First-principles data

SrBi2ZrO6 (R3) was studied in r2SCAN meta-GGA (remark: without LO-TO splitting), where its maximum zone-center phonon frequency (no LO-TO splitting) equals 619 cm-1.
Within PET-OMat-S (machine-learned potential), YNiGa$_2$ (R-3m, No. 166) (remark: without LO-TO splitting) is found to have a maximum zone-center phonon frequency (no LO-TO splitting) of 238 cm-1.
Within MACE-MPA-0 (machine-learned potential), LaTaTe$_4$ (Cmc2$_1$, No. 36) (remark: without LO-TO splitting) is found to have a maximum zone-center phonon frequency (no LO-TO splitting) of 175 cm-1.
CaCd$_2$As$_2$ (P-3m1, No. 164) was studied in PET-OMAD-S (machine-learned potential) (remark: without LO-TO splitting), where its maximum zone-center phonon frequency (no LO-TO splitting) equals 188 cm-1.
Ta$_2$NiAl$_3$ (R-3m, No. 166) was studied in DFT (PBEsol) (remark: without LO-TO splitting), where its maximum zone-center phonon frequency (no LO-TO splitting) equals 554 cm-1.
Within r2SCAN meta-GGA, Si$_5$GeSn$_4$ (I-4m2, No. 119) (at 2 GPa) (remark: without LO-TO splitting) is found to have a maximum zone-center phonon frequency (no LO-TO splitting) of 378 cm-1.
NiIn2 (P4/mmm) was studied in DFT (PBEsol) (remark: without LO-TO splitting), where its maximum zone-center phonon frequency (no LO-TO splitting) equals 216 cm-1.
Ta$_2$PtTi$_3$ (R-3m, No. 166) was studied in PET-OMat-S (machine-learned potential) (remark: without LO-TO splitting), where its maximum zone-center phonon frequency (no LO-TO splitting) equals 404 cm-1.
CS2 (R-3c) (at 8 GPa) was studied in r2SCAN+D3(BJ) (remark: without LO-TO splitting), where its maximum zone-center phonon frequency (no LO-TO splitting) equals 1612 cm-1. Measurements on CS2 (Cmce) at ambient pressure find a highest zone-centre phonon of 1530 cm⁻¹ (ATR infrared).
Within DFT (PBEsol), MoPdNi$_2$Ge$_2$ (P4mm, No. 99) (-1% uniaxial deformation along [001]) (remark: without LO-TO splitting) is found to have a maximum zone-center phonon frequency (no LO-TO splitting) of 291 cm-1.
zinc-blende ZnS (biaxially strained by -0.8% in the (110) plane) was studied in DFT (PBEsol) (remark: without LO-TO splitting), where its maximum zone-center phonon frequency (no LO-TO splitting) equals 285 cm-1. In the lab, unstrained ZnS (F-43m) shows a highest zone-centre phonon of 277 cm⁻¹ (Raman scattering at room temperature).
Within DFT (PBEsol), Al$_4$PAs$_3$ (R3m, No. 160) (biaxially strained by +2% in the (0001) plane) (remark: without LO-TO splitting) is found to have a maximum zone-center phonon frequency (no LO-TO splitting) of 425 cm-1.
Within MACE-MPA-0 (machine-learned potential), TiTaCr$_4$ (F-43m, No. 216) (biaxially strained by -2% in the (110) plane) (remark: without LO-TO splitting) is found to have a maximum zone-center phonon frequency (no LO-TO splitting) of 319 cm-1.
SiGe (P6$_3$mc, No. 186) (biaxially strained by +1% in the (10-10) plane) was studied in PBE0-1/3 (remark: without LO-TO splitting), where its maximum zone-center phonon frequency (no LO-TO splitting) equals 427 cm-1. In experiments on Si0.5Ge0.5 (diamond-type random alloy, Fd-3m), the highest zone-centre phonon is 490 cm⁻¹ (film, 300 K, Raman scattering).
Within DFT (PBEsol), HfTi5Mo2Ga4 (C2/m) (+1.6% biaxial strain in the (001) plane) (remark: without LO-TO splitting) is found to have a maximum zone-center phonon frequency (no LO-TO splitting) of 292 cm-1.
Within DFT (PBEsol), GeSe$_2$O$_6$ (P2$_1$/c, No. 14) (biaxially strained by -1% in the (100) plane) (remark: without LO-TO splitting) is found to have a maximum zone-center phonon frequency (no LO-TO splitting) of 811 cm-1.
Within WC, MgHgSe$_2$ (P-4m2, No. 115) (biaxially strained by +2.4% in the (001) plane) (remark: without LO-TO splitting) is found to have a maximum zone-center phonon frequency (no LO-TO splitting) of 276 cm-1.
TiGaSi (Cmcm, No. 63) (+2.4% biaxial strain in (001), no Poisson relaxation) was studied in r2SCAN meta-GGA (remark: without LO-TO splitting), where its maximum zone-center phonon frequency (no LO-TO splitting) equals 384 cm-1.
TiSeTe (P-3m1, No. 164) was studied in rVV10 (remark: without LO-TO splitting), where its maximum zone-center phonon frequency (no LO-TO splitting) equals 277 cm-1.
Sr$_3$Ca$_3$GeO$_8$ (C2/m, No. 12) was studied in r2SCAN meta-GGA (remark: without LO-TO splitting), where its maximum zone-center phonon frequency (no LO-TO splitting) equals 544 cm-1.
dicobalt nitride (Pnnm, No. 58) (biaxially strained by +0.8% in the (001) plane) was studied in PET-OMAD-S (machine-learned potential) (remark: without LO-TO splitting), where its maximum zone-center phonon frequency (no LO-TO splitting) equals 631 cm-1.
Within DFT (PBEsol), ZnHgSe$_2$ (Cm, No. 8) (-1% uniaxial deformation along [001]) (remark: without LO-TO splitting) is found to have a maximum zone-center phonon frequency (no LO-TO splitting) of 211 cm-1.
sulfur (Cmme, No. 67) was studied in HSE06+D3 (remark: without LO-TO splitting), where its maximum zone-center phonon frequency (no LO-TO splitting) equals 773 cm-1. Measurements on S (Fddd) find a highest zone-centre phonon of 476.8 cm⁻¹ (vibrational spectroscopy below 20 K).
Cs2MgCdBr6 (Fm-3m) was studied in DFT (PBEsol) (remark: without LO-TO splitting), where its maximum zone-center phonon frequency (no LO-TO splitting) equals 218 cm-1.
MgHg$_2$Zn$_3$S$_6$ (P3m1, No. 156) (at 1.5 GPa) was studied in DFT (PBEsol) (remark: without LO-TO splitting), where its maximum zone-center phonon frequency (no LO-TO splitting) equals 392 cm-1.
Within DFT (PBEsol), cadmium selenide (Fm-3m, No. 225) (biaxially strained by -2.4% in the (110) plane) (remark: without LO-TO splitting) is found to have a maximum zone-center phonon frequency (no LO-TO splitting) of 136 cm-1. When unstrained CdSe (P63mc) is measured, the zone-centre TO phonon is 20.6 meV (300 K).
Al4PAsSb2 (P-4m2) was studied in DFT (PBEsol) (remark: without LO-TO splitting), where its maximum zone-center phonon frequency (no LO-TO splitting) equals 392 cm-1.
KSrNb$_2$O$_6$ (P4/mmm, No. 123) was studied in SevenNet-0 (machine-learned potential) (remark: without LO-TO splitting), where its maximum zone-center phonon frequency (no LO-TO splitting) equals 656 cm-1.
Within HSE06 hybrid DFT, NbAl$_2$C$_2$ (R-3m, No. 166) (remark: without LO-TO splitting) is found to have a maximum zone-center phonon frequency (no LO-TO splitting) of 637 cm-1.
Within DFT (PBEsol), Rb2MgHgF6 (Fm-3m) (remark: without LO-TO splitting) is found to have a maximum zone-center phonon frequency (no LO-TO splitting) of 490 cm-1.
B1 magnesium selenide was studied in PBEsol+D4 (remark: without LO-TO splitting), where its maximum zone-center phonon frequency (no LO-TO splitting) equals 201 cm-1.
Within DFT (PBEsol), Ga$_4$Se$_3$S$_2$ (C2/m, No. 12) (remark: without LO-TO splitting) is found to have a maximum zone-center phonon frequency (no LO-TO splitting) of 272 cm-1.